Within r²SCAN+D3(BJ), monoclinic Hf₃ZrS₅Se₃ (Pm, No. 6) is found to have a lattice constant a of 8.707 Å, a lattice constant b of 3.678 Å and a lattice constant c of 8.809 Å.
A Bi dopant on a Ta site in orthorhombic TaWCN (Pmm2, No. 25) (25% Bi-doped) was studied in r²SCAN, where its lattice constant a equals 2.902 Å, its lattice constant b equals 2.988 Å, its lattice constant c equals 5.166 Å, its mean distance from the doped site to its 6 nearest neighbours equals 2.409 Å and its change in volume per atom equals 5.020 %.
Within rVV10, a C dopant on a P site (next to 1 Al, 2 B and 1 P) in monoclinic AlBP₂ (C2/m, No. 12) (1/24 substitution) is found to have a lattice constant a of 11.89 Å, a lattice constant b of 3.421 Å, a lattice constant c of 6.238 Å, a mean distance from the doped site to its 4 nearest neighbours of 1.869 Å and a change in volume per atom of -2.498 %.
Within r²SCAN, Sn substituting for Ta in C15 TaV2 (Fd-3m) (1 in 8) is found to have a lattice constant a of 7.118 Å, a mean distance from the doped site to its 16 nearest neighbours of 3.030 Å and a change in volume per atom of 0.695 %.
rhombohedral potassium bismuth sulfide (R3̄m, No. 166) was studied in r²SCAN, where its lattice constant a equals 4.128 Å, its lattice constant c equals 22.19 Å, its density equals 4.750 g/cm³, its mean distance to the nearest neighbour equals 2.939 Å and its shortest distance between two atoms equals 2.854 Å. In experiments on it, a = 4.13, c = 22.095 Å (293 K, synchrotron powder diffraction).
Within PBE, tetragonal potassium iron arsenide KFe₂As₂ (I4/mmm, No. 139) is found to have a lattice constant a of 3.731 Å, a lattice constant c of 14.29 Å, a density of 5.020 g/cm³, a mean distance to the nearest neighbour of 2.555 Å and a shortest distance between two atoms of 2.342 Å. Experimentally, KFe2As2 (I4/mmm) has a = 3.841, c = 13.837 Å (ThCr2Si2-type tetragonal (122-type), powder).
Li2TaNbO6 (R3) was studied in PBE, where its lattice constant a equals 5.250 Å, its lattice constant c equals 14.45 Å, its density equals 5.541 g/cm³, its mean distance to the nearest neighbour equals 1.960 Å and its mean distance from Li to its 6 nearest neighbours equals 2.231 Å.
Within PBE, tetragonal InBAs₂ (P4̄m2, No. 115) is found to have a lattice constant a of 3.783 Å, a lattice constant c of 5.832 Å, a density of 5.480 g/cm³, a mean distance to the nearest neighbour of 2.301 Å and a mean distance from As to its 2 nearest neighbours of 2.200 Å.
A N dopant on a P site in tetragonal Ga₂Al₂PAs₃ (P4̄m2, No. 115) (1/4 substitution) was studied in r²SCAN, where its lattice constant a equals 3.936 Å, its lattice constant c equals 11.00 Å, its mean distance from the doped site to its 4 nearest neighbours equals 2.017 Å and its change in volume per atom equals -4.054 %.
A Ge dopant on an In site in tetragonal InBSb₂ (P4̄m2, No. 115) (1/8 substitution) was studied in r²SCAN, where its lattice constant a equals 4.089 Å, its lattice constant c equals 6.155 Å, its mean distance from the doped site to its 4 nearest neighbours equals 2.670 Å and its change in volume per atom equals -0.859 %.
Within PBEsol, a Hg dopant on an In site (site 1 of 2) in monoclinic indium gallium aluminum arsenide In₂Ga₂AlAs₅ (Cm, No. 8) (1/6 substitution) is found to have a lattice constant a of 7.126 Å, a lattice constant b of 4.123 Å, a lattice constant c of 17.08 Å, a mean distance from the doped site to its 4 nearest neighbours of 2.575 Å and a change in volume per atom of -0.534 %.
Within PBEsol, a Zn dopant on an In site (site 2 of 2) in trigonal indium gallium aluminum nitride In₂Ga₃AlN₆ (P3m1, No. 156) (1/8 substitution) is found to have a lattice constant a of 3.255 Å, a lattice constant c of 16.18 Å, a mean distance from the doped site to its 4 nearest neighbours of 1.997 Å and a change in volume per atom of -1.396 %.
Within r²SCAN, Ga substituting for Ge (site 1 of 3) in Ge3SiO8 (Pmmm) (1 in 9) is found to have a lattice constant a of 2.832 Å, a lattice constant b of 6.178 Å, a lattice constant c of 6.192 Å, a mean distance from the doped site to its 6 nearest neighbours of 1.922 Å and a change in volume per atom of 0.855 %.
trigonal Ge₃Si (P3m1, No. 156) was studied in PBEsol, where its lattice constant a equals 3.958 Å and its lattice constant c equals 19.58 Å.
Cd substituting for Al in NiAl2 (P-3m1) (25% Cd) was studied in r²SCAN, where its lattice constant a equals 2.818 Å, its lattice constant c equals 6.287 Å, its mean distance from the doped site to its 3 nearest neighbours equals 2.742 Å and its change in volume per atom equals 7.480 %.
Within PBEsol, Ni2GaSb (Pmn21) is found to have a lattice constant a of 3.665 Å, a lattice constant b of 5.513 Å, a lattice constant c of 5.834 Å, a density of 8.701 g/cm³, a mean distance to the nearest neighbour of 2.421 Å and a shortest distance between two atoms of 2.383 Å.
Within PBE, B2NP (P3m1) is found to have a lattice constant a of 2.898 Å and a lattice constant c of 4.873 Å.
Within PBEsol, a Ga dopant on a Si site (site 2 of 5) in monoclinic GeSi₅N₈ (Pm, No. 6) (1/10 substitution) is found to have a lattice constant a of 7.737 Å, a lattice constant b of 2.959 Å, a lattice constant c of 7.740 Å, a mean distance from the doped site to its 4 nearest neighbours of 1.867 Å and a change in volume per atom of 2.204 %.
diamond-cubic germanium (Fd3̄m, No. 227) was studied in PBE, where its lattice constant a equals 5.759 Å. Experiment gives Ge (Fd-3m) a = 5.658 Å (diamond, table headed low temperature).
Within PBEsol, trigonal CdSiMoO₆ (P312, No. 149) is found to have a lattice constant a of 4.931 Å and a lattice constant c of 4.773 Å.
Within r²SCAN, a Te dopant on a P site (site 1 of 2) in monoclinic In₅P₃Sb₂ (Cm, No. 8) (1/9 substitution) is found to have a lattice constant a of 7.562 Å, a lattice constant b of 22.13 Å, a lattice constant c of 4.411 Å, a mean distance from the doped site to its 4 nearest neighbours of 2.919 Å and a change in volume per atom of 3.440 %.
Within PBE, a Ge dopant on a Sn site (6-fold site) in shandite-type Co₃Sn₂S₂ (1/8 substitution) is found to have a lattice constant a of 5.385 Å, a lattice constant c of 13.01 Å, a mean distance from the doped site to its 6 nearest neighbours of 2.577 Å and a change in volume per atom of -1.258 %.
A (100) film of Ga5As2Sb3 (about 8 Å thick ({110} on the underlying cubic axes)) was studied in PBEsol, where its lattice constant a equals 5.908 Å, its lattice constant b equals 21.01 Å, its mean distance to the nearest neighbour equals 2.518 Å and its height between the outermost atoms equals 7.092 Å.
An Au dopant on a Pb site (site 5 of 5) in triclinic Pb₅SnS₄Se₂ (P1, No. 1) (1/15 substitution) was studied in PBEsol, where its lattice constant a equals 4.147 Å, its lattice constant b equals 8.369 Å, its lattice constant c equals 9.433 Å, its mean distance from the doped site to its 6 nearest neighbours equals 2.868 Å and its change in volume per atom equals -1.548 %.
Within LDA, zinc blende boron phosphide (F4̄3m, No. 216) is found to have a lattice constant a of 4.491 Å, a density of 3.065 g/cm³, a mean distance to the nearest neighbour of 1.944 Å and a mean distance from P to its 4 nearest neighbours of 1.944 Å. Experiment gives BP (F-43m) a = 4.538 Å and a density of 2.97 g/cm³ (cubic).
Within PBEsol, a Cl dopant on a S site (next to 4 Y) in orthorhombic potassium yttrium copper sulfide KY₂CuS₄ (Cmcm, No. 63) (1/16 substitution) is found to have a lattice constant a of 3.901 Å, a lattice constant b of 13.25 Å, a lattice constant c of 13.53 Å, a mean distance from the doped site to its 4 nearest neighbours of 2.862 Å and a change in volume per atom of -0.385 %.
Within PBEsol, an Au dopant on an Ag site (site 1 of 3) in trigonal Li₃Ag₃Cl₅Br (P3m1, No. 156) (1/9 substitution) is found to have a lattice constant a of 3.706 Å, a lattice constant c of 18.93 Å, a mean distance from the doped site to its 6 nearest neighbours of 2.772 Å and a change in volume per atom of -0.116 %.
Within PBEsol, a 2D sheet of Ge₃Si₃P₄As₂ is found to have a lattice constant a of 3.608 Å, a lattice constant b of 20.95 Å and a height between the outermost atoms of 4.981 Å.
Bi substituting for Si in TiSi (Cmmm) (1 in 16) was studied in r²SCAN, where its lattice constant a equals 3.633 Å, its lattice constant b equals 4.377 Å, its lattice constant c equals 3.791 Å, its mean distance from the doped site to its 12 nearest neighbours equals 2.932 Å and its change in volume per atom equals 4.464 %.
Within rVV10, Mn2SbPSe6 (R3) is found to have a lattice constant a of 6.559 Å, a lattice constant c of 19.55 Å, a density of 5.036 g/cm³, a mean distance to the nearest neighbour of 2.464 Å and a mean spacing of the layers of 6.517 Å.
Within PBE, trigonal CdBeSeTe (P3m1, No. 156) is found to have a lattice constant a of 4.164 Å and a lattice constant c of 6.934 Å.
A Hf dopant on a Sc site in tetragonal yttrium scandium indium nitride YSc₂InN₄ (I4/mmm, No. 139) (1/8 substitution) was studied in r²SCAN, where its lattice constant a equals 4.665 Å, its lattice constant c equals 9.258 Å, its mean distance from the doped site to its 6 nearest neighbours equals 2.275 Å and its change in volume per atom equals -0.019 %.